Calculated properties

DFT-PBE run on TiFePdSi2 (#119) finished: formation energy from the elements = -0.46 eV atom⁻¹
DFT-PBE run on LaScTa2S8 (#8) finished: crystal density = 4.515 g cm⁻³, mean nearest-neighbour (NN) spacing = 2.416 Å, lattice constant a = 18.16 Å, b = 4.835 Å, unit-cell parameter c = 6.751 Å, β angle of the conventional unit cell = 95.42 degrees
PBE+D3(BJ) run on Sn3SSe5 (#156), (0001)-plane biaxial strain: -2% finished: average volume per atom = 24.6 Å³/atom
PET-OMAD-S (machine-learned potential) run on HfCo2 (#227), at 12 gigapascals finished: average volume per atom = 12.3 Å³/atom [measured: HfCo2 (Fd-3m) at ambient pressure: volume = 13.68 Å³/atom (diffraction)]
BLYP run on Ca2MgNiO6 (#123) finished: magnetic moment = 0.12 μB per atom
DFT-PBEsol run on LaCo3B4O12 (R32), +2% biaxial strain in the (0001) plane finished: lattice constant a = 9.530 Å, unit-cell parameter c = 7.158 Å, crystal density = 4.875 g cm⁻³, mean nearest-neighbour (NN) spacing = 1.512 Å, distance from boron to the closest atom in its first coordination shell = 1.369 Å, first-shell B bond distance (max.) = 1.417 Å
vdW-DF-cx run on AlF3 (Pm-3m) finished: effective mass of electrons = 0.56 m_0
DFT-PBEsol run on NaNbS3 (#161) finished: effective mass of electrons = 0.39 m_0
DFT-PBEsol run on CoNi2Si6 (#71), (001)-plane biaxial strain: +2.25% finished: electronic DOS in a window of about ±0.2 eV centered on the Fermi energy = 0.170 states/eV per atom, strain energy per atom = 12.88 meV atom⁻¹, avg. in-plane stress (+ = tension) = 6.847 GPa
DFT-PBE run on YAg2 (I4/mmm) finished: electronic DOS in a window of about ±0.2 eV centered on the Fermi energy = 0.430 states/eV per atom, average Fermi velocity = 5.564 10⁵ m/s, ħω_p (directional average) = 4.452 eV, in-plane Drude plasma frequency = 4.588 eV, unscreened plasma frequency along c = 4.169 eV, mean ρ_0 × λ over crystal directions = 16.38 10⁻¹⁶ Ω m²
DFT-r2SCAN run on TaMo2N3 (#164) finished: electronic DOS in a window of about ±0.4 eV centered on the Fermi energy = 0.411 states/eV per atom, total energy with respect to the P-6m2-ordered phase = 0.631 meV atom⁻¹
GFN1-xTB (tight binding) run on LiW6Se8 (R-3) finished: VRH shear modulus G = 23.75 GPa, Young's modulus E in the Hill approximation = 63.13 GPa, elastic tensor component C11 = 83.58 GPa, elastic tensor component C12 = 38.29 GPa, elastic tensor component C13 = 45.17 GPa, elastic tensor component C33 = 152.0 GPa
PBE+D3(BJ) run on PtNiTe2 (#160), (0001)-plane biaxial strain: +2.25% finished: calculated VBM–CBM gap = 0.00 eV
DFT (LDA) run on WReS4 (#187) finished: electronic DOS in a window of about ±0.2 eV centered on the Fermi energy = 0.622 states/eV per atom, maximum atom-resolved spin moment = 0.000 μB
DFT-PBEsol run on HfZrTi4N6 (#5) finished: average volume per atom = 10.1 Å³/atom
DFT-PBE run on barium stannate (#87), lattice fixed to that of BaTiO3 finished: effective mass of electrons = 0.35 m_0 [measured: BaSnO3 (cubic perovskite, Pm-3m): electron mass = 0.19 m_e (film, 1.6e+19 carriers per cm³, at or below this carrier density)]